InNi$_{2}$Sn (P4/mmm), on the lattice of PdNi2Sn by r²SCAN+rVV10 → net spin moment 0.00 Bohr magnetons per atom
NbRhGe (F$\bar{4}$3m), +1.5% uniaxial strain along [110] by DFT (PBEsol) → lowest q = 0 optical phonon frequency ν$_{opt}$ (minus sign if imaginary) 196.0 cm^-1
open-framework Si (Si24) (Cmcm), +0.8% uniaxial strain along [010] by r2SCAN meta-GGA (remark: without LO-TO splitting) → top zone-centre optical mode 530 cm^-1 [measured: unstrained Si (Fd-3m): highest zone-centre phonon = 520 cm⁻¹ (Raman scattering)]
Sr$_{2}$IrCd (Cm) by r2SCAN meta-GGA → speed of sound (shear waves, polycrystal) 1.184 km s⁻¹, Debye temperature (elastic) 120.3 K
BaSr$_{3}$H$_{4}$N$_{4}$ (Imm2) by PET-MAD-S 1.6 (machine-learned potential) → formation energy -0.79 eV per atom
ZrAuGa (P6$_{3}$/mmc) by DFT-LDA → DOS within ~0.2 eV of E$_{F}$ 0.723 states/eV per atom, energy relative to the F$\bar{4}$3m phase -27.69 meV atom⁻¹
Nowotny–Juza LiZnP, at 12 GPa by PET-MAD-S 1.6 (machine-learned potential) → V/N 13.5 Å3/atom [measured: LiZnP (F-43m) at ambient pressure: volume = 16.08 Å³/atom (diffraction)]
Heusler Co$_{2}$FeSn by PBEsol+SOC → computed band gap E$_{g}$ 0.00 eV
SrPbMgO$_{2}$ICl (Cm) by HSE06 hybrid DFT (remark: without LO-TO splitting) → top zone-centre optical mode 604 cm^-1
Ga$_{2}$Se$_{3}$ (R$\bar{3}$c) by DFT (PBEsol) → V/N 21.2 Å3/atom [measured: Ga2Se3 (Cc): volume = 24.56 Å³/atom (diffraction)]
Pt$_{3}$In$_{2}$S$_{2}$ (R$\bar{3}$m), on the lattice of Rh3In2S2 by vdW-DF3-opt1 → DOS within ~0.2 eV of E$_{F}$ 0.447 states/eV per atom
Ti2WNbC4 (P4mm) by OFR2 → formation energy -0.70 eV per atom